titanium molybdenum nitride (TiMoN2) [P-3m1], (10-10) facet, film thickness 7.4 Å | PBE | work function φ 4.22 eV
lead monoxide (PbO) [Pmn2_1], two-dimensional structure, 3-layer | r²SCAN+D3(BJ) (remark: doubtful: the k-points may have missed a band edge, or a crossing of bands) | conduction band minimum below the vacuum level 2.49 eV
HfSnGeSiO8 [P-1] | PBE (remark: doubtful: it includes the strain energy of another functional's geometry) | mixing enthalpy with respect to C2/m Sn2GeSiO8 and C2/m Hf2GeSiO8 9.269 meV atom⁻¹
Al2BN3, two-dimensional structure | PBEsol | ionization potential (IP) 5.41 eV
NaSc2AuO4 [P-1] | PBE | unit-cell edge length a 3.261 Å | unit-cell parameter b 5.609 Å | cell parameter along the c axis 6.562 Å | crystallographic density Dx 5.409 g cm⁻³ | mean nearest-neighbour distance 2.077 Å | average distance between Na and its 2 nearest neighbours 2.165 Å
CaCo2As2 [I4/mmm], (100) surface, 8.0 Å film | WC | D(E) averaged from about 0.2 eV below to about 0.2 eV above EF 0.678 states/eV per atom | maximum site-projected spin moment 0.002 μ_B
SnGe3Si2N8 [Pm], carbon-for-nitrogen substitution (site 7 of 8), site fraction 1/16 | r²SCAN+rVV10 | cell spin magnetic moment 1 μ_B | maximum site-projected spin moment 0.436 μ_B
WCu [P4/nmm], (100) surface, 9.5 Å film | PBEsol | work function φ 4.11 eV
In2GaAsSb2 [P3m1], (11-20) surface, 8.8 Å film | HSE06 | ionization potential (IP) 5.05 eV
molybdenum mononitride (MoN) [P6_3/mmc], bismuth-for-molybdenum substitution (site 1 of 2), site fraction 1/16 | PET-OMAD-S (machine-learned potential) | substitution energy E_sub 5.95 eV
iron aluminum fluoride (FeAlF5) [Immm], (100) facet, film thickness 3.6 Å | PBE | maximum site-projected spin moment 3.652 μ_B
Mo4S5Se3 [P3m1], neutral selenium-on-molybdenum antisite defect (site 4 of 4), 36 atoms per supercell, pure elements as reference | PBE+D3(BJ) | formation energy E_f 5.53 eV
indium(II) selenide (InSe) [R3m], two-dimensional structure, 1-layer | GLLB-SC | calculated band gap Eg 2.86 eV [observed: InSe (layered, R3m): band gap 1.25 eV (few layers, 300 K, photocurrent spectroscopy)]
PtPdGeSi [P2_1/m] | RPBE (remark: doubtful: it includes the strain energy of another functional's geometry) | formation enthalpy -0.43 eV per atom
Ge2ScSbTe5 [Cm] | HSE06 | calculated band gap Eg 0.79 eV
Y3Ni2PdAl3 [P-6] | r²SCAN+rVV10 | calculated band gap Eg 0.00 eV